LDA gives trigonal Si2C (P3m1, trigonal) (at 4 GPa) a density of electronic states g(E) within roughly 0.4 eV on either side of the Fermi level of 0.149 states/eV per atom.

PET-OMat-S (machine-learned potential) predicts that trigonal NiIn2 (P-3m1, trigonal) (remark: without LO-TO splitting) has a highest optical phonon frequency at Γ of 201 1/cm.

PBEsol gives ZnS (R3m) a mean atomic volume of 19.2 Å3/atom. In the lab, ZnS (10-layer polytype, P63mc) shows a volume of 19.76 Å³/atom (diffraction).

PBE gives orthorhombic Y2BiTaO7 (Imma, orthorhombic) a hole effective mass (harmonic mean over directions) of 2.551 m_e.

r2SCAN predicts that hexagonal Pd6GeSi2 (P-6, hexagonal) (at 6 GPa) has a density of electronic states g(E) within roughly 0.2 eV on either side of the Fermi level of 0.214 states/eV per atom.

SevenNet-0 (machine-learned potential) predicts that HgZnIn4O8 (F-43m) has a lowest zone-center optical phonon frequency (negative if imaginary) of 66.33 1/cm.

PET-OMat-S (machine-learned potential) predicts that Au3Ag2In2Bi3 (C2/m) has a lowest zone-center optical phonon frequency (negative if imaginary) of -25.29 1/cm.

LDA predicts that trigonal ZrSnSSe3 (P3m1, trigonal) (+2% biaxial strain in the (0001) plane, other dimensions held) has an energy relative to the unstrained structure of 9.324 meV per atom and a mean biaxial stress (tension positive) of 2.921 GPa.

r2SCAN predicts that tetragonal Pb3Mn2O7 (I4/mmm, tetragonal) has a magnetization M of 0.51 μB per atom.

PBE0@PBE predicts that trigonal CdZn3S3Se (P3m1, trigonal) (+3% biaxial strain in the (0001) plane) has a calculated energy gap of 3.17 eV.

PBE predicts that hexagonal YNi2Si (P63/mmc, hexagonal) has a formation energy from the elements of -0.68 eV atom⁻¹.

PET-OMAD-S (machine-learned potential) gives trigonal In2GaN3 (P-3m1, trigonal) (remark: without LO-TO splitting) a highest optical phonon frequency at Γ of 540 1/cm.

r2SCAN gives LaNbO4 (P2/c) a mean atomic volume of 13.8 Å3/atom. In experiments on LaNbO4 (C2/c), the volume is 13.95 Å³/atom (diffraction).

PBE+D3(BJ) gives monoclinic Pt4S3Se3Te2 (Pm, monoclinic) (remark: doubtful) a density of electronic states g(E) within roughly 0.4 eV on either side of the Fermi level of 0.254 states/eV per atom.

HSE06@PBE predicts that rhombohedral In2O3 (R-3, rhombohedral) has a calculated energy gap of 2.46 eV. When In2O3 (cubic, Ia-3) is measured, the band gap is 2.6 eV (indirect, forbidden).

PBE predicts that rhombohedral ordered RuGe0.25Si0.75 (R3, rhombohedral) (-1.5% uniaxial strain along [0001]) has an energy relative to the unstrained structure of 3.087 meV per atom and an axial stress under uniaxial loading (tensile positive) of -4.791 GPa.

PBE gives hexagonal ordered Ta0.5Nb0.5N (P-6m2, hexagonal) (+1% biaxial strain in the (0001) plane) a mean atomic volume of 10.9 Å3/atom.

MACE-MPA-0 (machine-learned potential) gives rhombohedral NaAgTaNbO6 (R3, rhombohedral) a mean atomic volume of 13.8 Å3/atom.

SevenNet-l3i5 (machine-learned potential) predicts that monoclinic Sc5AlN6 (C2/m, monoclinic) (-1% biaxial strain in the (001) plane) has an energy relative to the unstrained structure of 3.162 meV per atom and a mean biaxial stress (tension positive) of -4.637 GPa.

RPBE gives NiAs-type MoN (P63/mmc, hexagonal) (+2% uniaxial strain along [1-100]) (remark: doubtful: the k-mesh, or the interpolation on it, may be too coarse) a density of electronic states g(E) within roughly 0.2 eV on either side of the Fermi level of 0.483 states/eV per atom and a ⟨v_F⟩ of 6.692 10⁵ m/s.

LDA gives trigonal Mn2Sb2Te5 (P-3m1, trigonal) (spins ferromagnetic) a magnetization M of 1.05 μB per atom.

PW91 gives hexagonal TaWAl (P-6m2, hexagonal) a density of states at the Fermi level of 0.618 states/eV per atom and a ⟨v_F⟩ of 4.751 10⁵ m/s.

PBE gives tetragonal BaMnSb2 (I4/mmm, tetragonal) (at 1.5 GPa) a relative volume change of -3.636 %.

PBE+D3(BJ) predicts that monoclinic InVP2Br2 (Pm, monoclinic) (on the lattice of InVP2I2) has a mean distance to the closest neighbouring atom of 2.517 Å and an average Br-site bond length (first coordination sphere) of 2.813 Å.

optB88-vdW predicts that trigonal NbWSe4 (P-3m1, trigonal) has a calculated energy gap of 0.00 eV.

r2SCAN predicts that orthorhombic ordered Zr0.25Ti0.75O2 (Immm, orthorhombic) (+2% biaxial strain in the (001) plane, other dimensions held) has a mean distance to the closest neighbouring atom of 1.990 Å, a shortest Zr nearest-neighbour distance of 2.082 Å and a distance from zirconium to the furthest atom in its first coordination sphere of 2.116 Å.

PBE predicts that L12 LaTl3 (Pm-3m, cubic) has a mean atomic volume of 29.4 Å3/atom.

PBEsol gives a free-standing 2D crystal of SbInSe2Te (+0.5% biaxial strain in its plane) (remark: without LO-TO splitting) a highest optical phonon frequency at Γ of 190 1/cm.

r2SCAN gives A15 Ta3Au (Pm-3n) a density of electronic states g(E) within roughly 0.2 eV on either side of the Fermi level of 1.348 states/eV per atom.

PBEsol gives orthorhombic MnFePd3Pt3 (Amm2, orthorhombic) (on the lattice of MnFePd3Ni3) a density of electronic states g(E) within roughly 0.2 eV on either side of the Fermi level of 0.727 states/eV per atom, a spin polarisation of the electronic states near the Fermi level of -3.62 % and a largest atomic spin magnetic moment of 3.483 Bohr magnetons.

PBE predicts that tetragonal Ni2NBr (P-4m2, tetragonal) has a density of electronic states g(E) within roughly 0.2 eV on either side of the Fermi level of 0.726 states/eV per atom and a ⟨v_F⟩ of 2.278 10⁵ m/s.

HSEsol gives CsSrF3 (Pm-3m) a calculated minimum vertical band gap of 8.514 eV.